Calculated properties

Compound; Symmetry; Case; expt.; Functional; Remark; Result
NiO3Zr; R-3; -; -; DFT (PBEsol); doubtful; hole effective mass mh* harmonically averaged over directions 3.609 mₑ
Ag2CuIn3; P3m1; -; -; optB86b-vdW; -; average DOS within approximately ±0.2 eV of the Fermi level 0.334 states/eV per atom
FeZn4Zr5; P4/mmm; -; -; PBEsol+SOC; -; "average DOS within approximately ±0.2 eV of the Fermi level 0.500 states/eV per atom; maximum spin magnetic moment on a single atom 0.971 μB; maximum magnitude of the site-projected orbital moment 0.027 μB"
C8H26Al2N4; P-1; under 1.5 GPa pressure; -; GW (G0W0 from r²SCAN); -; calculated band gap 6.19 eV
C14H24CoN2O15As4; C2/c; -; -; optB88-vdW+U; -; maximum spin magnetic moment on a single atom 2.771 μB
HfPtSi; P-62m; -; HfPtSi (Pnma): volume = 15.91 Å³/atom (diffraction); LAK; -; V/N 16.4 Å³ per atom
LaHAt2; R3m; on the lattice of LaFAt2; -; HSE06+D3; -; calculated band gap 3.63 eV
In2Se5; Cc; uniaxially strained by -3% along [100]; -; r2SCAN meta-GGA; -; calculated band gap 1.49 eV
Na2O4RbV; I-42m; -; -; RPA@r²SCAN; -; formation enthalpy -2.30 eV per atom
CdGe2Hg3P8Si2; C2; -; -; DFT (PBEsol); -; calculated band gap 0.00 eV
AsBaO6Sb; P312; -; -; GW (G0W0 from r²SCAN); -; calculated band gap 5.66 eV
Ag4Cd2GeS8Sn; Pm; under 1.5 GPa pressure; -; DFT (PBEsol); -; V/N 22.5 Å³ per atom
Pb3Si5Y4; C2; -; -; DFT (PBEsol); -; V/N 23.5 Å³ per atom
Mg2MnIBr5; Cm; spins alternating (110) planes; -; HSE06 hybrid DFT; -; calculated band gap 4.67 eV
Br4CsF2TlV; I-4m2; -; -; HSE06 hybrid DFT; -; formation enthalpy -1.86 eV per atom
Co4PbU; F-43m; -; -; r2SCAN meta-GGA; -; average DOS within approximately ±0.2 eV of the Fermi level 1.025 states/eV per atom
AgCu3Ga4Pt8; Immm; -; -; DFT (PBEsol); -; calculated band gap 0.00 eV
WCo2Zn; P4/mmm; -; -; SevenNet-l3i5 (machine-learned potential); doubtful: it relaxed to a cell whose proportions differ from the given one's by over 8%; V/N 12.6 Å³ per atom
O2Pb8S3SeTe2; Pmm2; -; -; DFT (PBEsol); -; formation enthalpy -0.51 eV per atom
Au2Pb3; P63/mmc; +0.5% equibiaxial strain in (0001); -; DFT (PBEsol); -; "average DOS within approximately ±0.2 eV of the Fermi level 0.502 states/eV per atom; strain-induced change in total energy 0.074 meV atom⁻¹; direction-averaged in-plane stress σip (positive for tension) 0.113 GPa"
Ag2Cl4Zn; Aem2; -; -; DFT (PBEsol); -; calculated band gap 1.58 eV
S3V2; R-3c; -; -; r2SCAN meta-GGA; -; average DOS within approximately ±0.2 eV of the Fermi level 0.617 states/eV per atom
BiNiPdSbSr; P4/nmm; -; -; DFT (PBEsol); -; calculated band gap 0.00 eV
Ga2InMg3Pd2Ru; Amm2; -; -; BEEF-vdW; -; average DOS within approximately ±0.2 eV of the Fermi level 0.373 states/eV per atom